crystal, symmetry, case, theory, remark, result, measured
Sb2RuFeO6, "Cm, #8", -4.5% uniaxial strain along [100], GGA-PBEsol, -, total magnetic moment per atom 0.45 μ_B/atom, -
C11H13ClN2O, "P-1, #2", +0.5% uniaxial strain along [100], HSE06+D3, -, calculated Eg (direct) 4.184 eV, -
SnAgSb, "P3m1, #156", -, GGA-PBEsol, -, D_calc 7.987 g/cm3; mean nearest-neighbor separation 2.841 Å; lattice parameter a 3.857 Å; c-axis length 5.620 Å; Ag-site bond length averaged over the 6 nearest neighbours 2.843 Å, -
C7H8N4Se, "P2_1, #4", -, r²SCAN+D3(BJ), -, calculated Eg (direct) 2.480 eV, -
AlFe3, "Fm-3m, #225", "-3.6% uniaxial strain along [111], other dimensions held", DFT-LDA, -, DOS near EF (about ±0.2 eV) 1.167 states/eV per atom; ⟨vF⟩ 1.557 10⁵ m/s; spin polarization P close to the Fermi level 55.19 %; largest on-site spin moment 2.077 μ_B, "unstrained AlFe3 (Fm-3m): ordered moment 1.46 μB (for Fe, Fe II site, average)"
Al5Ga2Sb7, "R3m, #160", +2% biaxial strain in the (0001) plane, r²SCAN+rVV10, -, calculated Eg (direct) 0.503 eV, -
Bi2Cd4O, "I4/mmm, #139", -, r²SCAN+rVV10, doubtful: it includes the strain energy of another functional's geometry, ΔHf -0.21 eV atom⁻¹, -
Rb4HClBr2, "P2/m, #10", -, HSE06 hybrid DFT, doubtful, hole effective mass (harmonic mean over directions) 4.441 m₀, -
Nb2Cu, P63/mmc, at 5 GPa, DFT-LDA, -, mean atomic volume 15.1 A^3/atom, -
Al2Au2Zn2Sr, "R-3m, #166", -, HSE06 hybrid DFT, -, ΔHf -0.37 eV atom⁻¹, -
rhombohedral perovskite GaLaO3, -, at 3 GPa, SevenNet-l3i5+D3(BJ) (machine-learned potential), -, mean atomic volume 11.7 A^3/atom, GaLaO3 (R-3c) at ambient pressure: volume 11.91 Å³/atom (diffraction)
SrZn5P4, P-3m1, -, GGA-PBEsol, -, ΔHf -0.37 eV atom⁻¹, -
AgHgPS2O2, C2, -, DD-RSH-CAM, -, calculated Eg (direct) 4.049 eV, -
Ga4In2TeS3Se2, "Cm, #8", -, GLLB-SC, -, calculated bandgap energy 2.14 eV, -
HgTeSe2, C2/m, -, rev-vdW-DF2, -, ΔHf -0.08 eV atom⁻¹, -
Mn2FeSi2, "Immm, #71", -, vdW-DF-cx, -, total magnetic moment per atom 1.32 μ_B/atom, -